Calculated properties

| crystal | symmetry | system | method | remark | V/N [Å^3/atom] | expt. |
|---|---|---|---|---|---|---|
| Y3GaO6 | Cmc21 | +0.8% uniaxial strain along [100] | HSE | - | 13.3 | - |
| Sr2GaP2O8F2 | P21/c | +0.75% biaxial strain in the (001) plane | r²SCAN+D3(BJ)-ATM | - | 12.8 | - |
| Fe3Rh5 | P4/mmm | - | PET-OMat-S (machine-learned potential) | - | 12.8 | - |
| CoLu | Cmcm, no. 63 | - | GGA-PBEsol | - | 17.8 | - |
| NiRh3 | P6_3/mmc, no. 194 | pressurized to 8 GPa | CHGNet 0.3.0 (machine-learned potential) | - | 13.0 | - |
| AlBiO3 | Pcca, no. 54 | - | HSE | - | 13.4 | - |
| Al4NiCr3 | P4/mmm, no. 123 | - | PET-OMat-S (machine-learned potential) | - | 13.4 | - |
| PdMn | P4/mmm, no. 123 | - | optB86b-vdW | - | 14.2 | volume 14.84 Å³/atom (diffraction) |
| AlInAu2Y | P4/nmm, no. 129 | - | r²SCAN | - | 21.2 | - |
| C7H9NO6S | P-1 | at 1.5 GPa | r²SCAN+D3(BJ) | - | 8.7 | C7H9NO6S (P-1) at ambient pressure: volume 9.66 Å³/atom (293 K, diffraction) |
| Nb2PtSi2 | Immm | - | GGA-PBEsol | - | 15.1 | - |
| WNi8 | I4/mmm | - | MACE-MPA-0 (machine-learned potential) | - | 11.4 | - |
| CoZrSi | Pnma, no. 62 | +1.2% biaxial strain parallel to (010) | r²SCAN | - | 14.8 | - |
| ZrBiLaCaO6 | R3, no. 146 | - | BLYP | - | 16.1 | - |
| Co5Ni2RhRu2 | R-3m, no. 166 | - | SevenNet-l3i5 (machine-learned potential) | - | 11.8 | - |
| HgSnS2 | P-3m1, no. 164 | - | PET-OMat-S (machine-learned potential) | doubtful: it relaxed to a cell whose proportions differ from the given one's by over 8% | 29.2 | - |